Computed values

compound  space group  case  method  remark  result  experiment
MgFe2Mo2O8Cl2  C2/m, No. 12  -  r2SCAN+U  without scattering by spins  κph,a (300 K, r2SCAN+U BTE) 1.99 W/m-K; κ_lat,b (300 K, BTE, r²SCAN+U) 1.90 W/m-K; phonon thermal conductivity in the c direction at 300 K from the BTE with r2SCAN+U force constants 1.85 W/m-K; largest principal value of the r2SCAN+U BTE lattice thermal conductivity tensor at 300 K 2.01 W/m-K; κl,avg (300 K, isotopically pure, BTE, r²SCAN+U) 1.93 W/m-K  -
ordered MgSn0.5Si0.5P2  I-4, No. 82  temperature: 900, carriers: electrons, doping: 19  r2SCAN  -  AMSET input high-frequency relative permittivity 8.0; zero-frequency dielectric constant ε(0) given to AMSET 10.5; effective polar optical phonon energy 47 meV; longitudinal modulus used as AMSET input 116 GPa  -
Co2CuGe2  Pmma, No. 51  -  r2SCAN, from the Fermi surface  -  average plasma frequency 4.73 eV  -
Ba2SiTe4  P2_1/m, No. 11  -  HSE06  -  average volume per atom 38.0 Å³ per atom  -
Ba2ZnTeO6  Fm-3m, No. 225  -  r2SCAN0  -  εs 16.8  -
Tl6TeS2(2-1-12) slab  P31m, No. 157  -  r2SCAN+rVV10  -  surface energy 0.32 J/m²  -
MgAlH5  C222_1, No. 20  -  an optimally tuned hybrid  -  theoretical band-gap energy 5.70 eV  -
Th7Rh3  P6_3mc, No. 186  -  r2SCAN  -  average volume per atom 27.3 Å³ per atom  volume 27.40 Å³/atom (diffraction)
K2Pb2O3  I213  -  r2SCAN+rVV10  -  formation energy per atom -1.45 eV per atom  -
double perovskite LiLa2TaO6  -  -  HSE06  -  theoretical band-gap energy 5.64 eV  -
TlBiS2  R-3m, No. 166  -  phonons at Γ and the response to a field (r2SCAN)  -  zero-frequency dielectric constant ε(0) given to AMSET 105.5; effective polar optical phonon energy 25 meV  -
CuBS2  I-42d  -  strained cells' levels (r2SCAN, without spin-orbit coupling)  -  deformation potential Ξ of the conduction band 3.3 eV  -
alpha-SrTa2O6(201) slab  -  -  r2SCAN  -  valence band maximum below the vacuum level 6.01 eV  -
CuCd2InSe4  I-42m  -  Boltzmann equation in r2SCAN  -  ratio of coherence conductivity κc to total lattice thermal conductivity κL at 300 K (BTE with the r2SCAN functional) 2.18 %; highest-to-lowest directional ratio of lattice thermal conductivity κl at 300 K obtained by solving the BTE with r2SCAN force constants 1.02; r2SCAN BTE phonon thermal conductivity κph in the direction of poorest heat conduction at 300 K 5.92 W/m-K; average phonon linewidth-to-frequency ratio at 300 K from the Boltzmann transport equation with r2SCAN 3.60 %; average lattice thermal conductivity at 300 K from the Boltzmann transport equation with r2SCAN 5.99 W/m-K; r²SCAN κl,avg at T = 300 K and grain size d = 20 nm 1.28 W/m-K  -
Sr4V4O11  C2/m, No. 12  -  HSE06, on the structure from r2SCAN  -  high-frequency relative permittivity 4.59  -
LaAgO2  R-3m, No. 166  -  r2SCAN  -  bulk modulus B0 99 GPa  -
La3Ti4O12  Amm2, No. 38  -  r2SCAN+rVV10  -  total magnetic moment per atom 0.00 μB per atom  -
TlBiSe2  R-3m, No. 166  -  HSE06  without spin-orbit coupling  theoretical band-gap energy 0.60 eV  -
TlNbTeO6(121) slab  Ima2, No. 46  -  r2SCAN  -  surface energy 0.93 J/m²  -
SrWN3  P1  -  r2SCAN+rVV10  -  average volume per atom 14.2 Å³ per atom  -
BaGe4O9  P321  (20-21) surface  r2SCAN  -  surface energy 1.17 J/m²  -
Ba2PbO3  P2_1/c, No. 14  wavelength: 355, thickness: 2000, diameter: 50, bias: 3, gap: HSE06, bands: semilocal  HSE06, with r2SCAN's spin-orbit correction  -  theoretical bandgap of the photodiode absorber 3.40 eV  -
ZnInAlTe4  I-4, No. 82  temperature: 300  HSE06  -  lattice thermal conductivity along the most conductive direction at 300 K from the Boltzmann transport equation with HSE06 5.51 W/m-K; directionally averaged lattice thermal conductivity κL of the isotopically pure crystal at 300 K from the HSE06 phonon BTE 4.91 W/m-K; 4ph share of the total scattering rate of heat-carrying phonons at 300 K (HSE06 phonon BTE) 9.6 %; MFP below which phonons contribute 50% of κ_lat at 300 K (HSE06, BTE) 113.4 nm; HSE06 lattice thermal conductivity in the a direction at 300 K from the phonon BTE 4.49 W/m-K; κL along b at 300 K (BTE, HSE06) 4.49 W/m-K  -
In3CrO6  R-3, No. 148  -  r2SCAN  the magnetic order is undecided  highest magnetic moment on any atom 2.45 Bohr magnetons; magnetisation μ0M 0.00 T; energy of the lowest non-ferromagnetic order relative to the ferromagnetic state -2 meV per magnetic atom  -
rock-salt HoSe  Fm-3m  -  r2SCAN  -  theoretical density 8.74 g/cm3; E_hull (compound itself excluded from the hull) 7 meV per atom; DOS at the Fermi level 0.46 per eV per atom  -
o-ScRuSi  -  -  r2SCAN  -  modulus of rigidity 59 GPa; elastic modulus 158 GPa  -
Mn2Fe3Al4  P-3m1, No. 164  -  r2SCAN, quasi-harmonic to first order  -  mean linear thermal expansion coefficient at 300 K from r2SCAN 12.2 10⁻⁶/K; r2SCAN average linear TEC in the range 300–1000 K 13.1 10⁻⁶/K; average Grüneisen parameter at 300 K (r2SCAN) 1.49; (∂P/∂T)_V at 300 K (r2SCAN) 4.26 MPa/K  -
Cu5Si2(191) slab  Cmcm, No. 63  -  r2SCAN+rVV10  -  workfunction 4.68 eV  -
Ni3InN  Pm-3m, No. 221  -  r2SCAN+rVV10  -  modulus of rigidity 75 GPa; elastic modulus 201 GPa  -
SnClF  Pnma, No. 62  -  BSE on r2SCAN  -  X-ray linear dichroism (XLD) at the chlorine K edge 0.25 Mb; BSE core-exciton binding energy of the first Cl K-edge peak 0.4 eV  -
ordered Bi2Te2.5S0.5  Cm, No. 8  -  r2SCAN+rVV10  -  κL along the highest-κ direction at 300 K (r2SCAN, BTE) 1.41 W/m-K  -
CaTi2SnO6(001) slab  Amm2, No. 38  -  r2SCAN  may be polar  surface energy 1.07 J/m²  -